Computed values

When NbNi₂Pt₃Al₂ (P3m1) is calculated with PET-OMat-S (machine-learned potential), the energy of formation is -0.59 eV per atom. We ran DFT-HSE06 on AlSiTaO6 (P42nm) and found that its calculated band gap is 4.02 eV. When CoIn2 (Fddd) (-0.75% uniaxial strain along [001]) is calculated with HISS, the volume is 17.5 Å³ per atom. As measured, unstrained CoIn2 (Fddd) has a volume of 18.46 Å³/atom (diffraction). When MgSc₂SnO₆ (P6̄m2) is calculated with LDA+U, the calculated smallest direct gap is 1.410 eV.